CdZn2STe2 [Cm] was studied in r2SCAN meta-GGA, where its computed largest E_g near the Fermi energy equals 1.189 eV and its computed HOMO-LUMO energy gap ΔE_HL equals 1.189 eV. Within HSE06 hybrid DFT, a Sc_Ga^0 center in Sc2GaAlO6 [R3] (40-atom simulation cell) is found to have a computed largest E_g near the Fermi energy of 6.223 eV and a computed HOMO-LUMO energy gap ΔE_HL of 6.223 eV. An As_Te center (site 2 of 2) in CsRbIn2Te4 [C2] (1-in-16 replacement) was studied in HSE06 hybrid DFT, where its computed largest E_g near the Fermi energy equals 1.099 eV, its computed HOMO-LUMO energy gap ΔE_HL equals 0.937 eV, its net spin magnetisation per cell equals 1 Bohr magnetons and its maximum site-projected spin moment equals 0.393 Bohr magnetons. Within DFT-LDA, a Cd_Ga center in In2GaAlN4 [I-4] (1-in-4 replacement) (remark: doubtful) is found to have a computed largest E_g near the Fermi energy of 0.726 eV. In experiments on AlIn3P4 (alloy, P63mc), the band gap is 2.05 eV (nanostructure, 300 K, cathodoluminescence). A V_P^0 center in AlIn3P4 [P-43m] (32-atom simulation cell) was studied in mBJ, where its computed largest E_g near the Fermi energy equals 1.622 eV and its computed HOMO-LUMO energy gap ΔE_HL equals 0.000 eV. Within DFT-LDA, an As_Se center (site 2 of 2) in Se2S7 [P1] (25% As doping) is found to have a computed largest E_g near the Fermi energy of 0.777 eV and a computed HOMO-LUMO energy gap ΔE_HL of 0.000 eV. Within mBJ, Pb5S2Se3 [C2/m] is found to have a computed largest E_g near the Fermi energy of 1.097 eV and a computed HOMO-LUMO energy gap ΔE_HL of 1.097 eV. Experiment gives HfTiO4 (orthorhombic, Pbcn) an optical gap of 3.42 eV (nanostructure, nanocrystalline sputtered film, allowed indirect transition, optical transmission). Within DFT (PBE), a V_O^0 center (next to 3 Ti) in hafnium titanate (HfTiO4) [Cm] (36-atom simulation cell) is found to have a computed largest E_g near the Fermi energy of 3.050 eV and a computed HOMO-LUMO energy gap ΔE_HL of 0.214 eV. Within HSE06 hybrid DFT, a V_P^0 center (next to 1 Ga and 3 In) in InGa2P3 [P63mc] (36-atom simulation cell) is found to have a computed largest E_g near the Fermi energy of 0.486 eV, a computed HOMO-LUMO energy gap ΔE_HL of 0.022 eV, a net spin magnetisation per cell of 1 Bohr magnetons and a maximum site-projected spin moment of 0.236 Bohr magnetons. A Si_Zr^0 center in ZrSiC2 [R3m] (28-atom simulation cell) was studied in HSE06@PBE, where its computed largest E_g near the Fermi energy equals 2.080 eV and its computed HOMO-LUMO energy gap ΔE_HL equals 2.080 eV. Within r2SCAN+D3(BJ), SnSi7C8 [R3m] is found to have a computed largest E_g near the Fermi energy of 0.660 eV and a computed HOMO-LUMO energy gap ΔE_HL of 0.660 eV. Within PBE0, a Sn_i^0 center in SnMgO2 [P21/m] (32-atom simulation cell) (remark: doubtful) is found to have a computed largest E_g near the Fermi energy of 1.262 eV.